Calculated properties

Within r²SCAN, tetragonal Ti4Rh5Cu (#123) is found to have a V/N of 14.3 Å3/atom.

triclinic NaReH2Cl8 (#2) was studied in r²SCAN+rVV10, where its V/N equals 22.6 Å3/atom.

RbAgZnSe2 (Cmme) was studied in r²SCAN+rVV10, where its V/N equals 27.0 Å3/atom.

BaSrS2 (P4/nmm) was studied in r²SCAN+rVV10, where its V/N equals 30.1 Å3/atom.

Within r²SCAN+rVV10, KCaHgCl5 (C2/c) is found to have a V/N of 29.7 Å3/atom.

Within r²SCAN, cubic Ni2IrGa (#216) is found to have a V/N of 12.3 Å3/atom.

tetragonal ThTiO4 (#141) was studied in r²SCAN, where its V/N equals 14.9 Å3/atom.

Within r²SCAN, monoclinic Sc3MgN (#6) is found to have a V/N of 19.1 Å3/atom.

hexagonal YZnGa (#187) was studied in r²SCAN, where its V/N equals 20.1 Å3/atom.

Within r²SCAN, tetragonal SrLaMg2Ni (#123) is found to have a V/N of 28.4 Å3/atom.

orthorhombic La2GeSi (#36) was studied in r²SCAN, where its V/N equals 26.4 Å3/atom.

As measured, K2W2O7 (P21/c) has a volume of 14.36 Å³/atom (diffraction). monoclinic K2W2O7 (#14) was studied in r²SCAN, where its V/N equals 14.6 Å3/atom.

triclinic Na2AgHgF8 (#2) was studied in r²SCAN, where its V/N equals 13.7 Å3/atom.

hexagonal Ca2Cu2SbP (#187) was studied in r²SCAN, where its V/N equals 20.9 Å3/atom.

Within r²SCAN, tetragonal Sr2Rh4Sn3Bi (#115) is found to have a V/N of 22.7 Å3/atom.

Within r²SCAN, monoclinic LaYAu4 (#12) is found to have a V/N of 22.7 Å3/atom.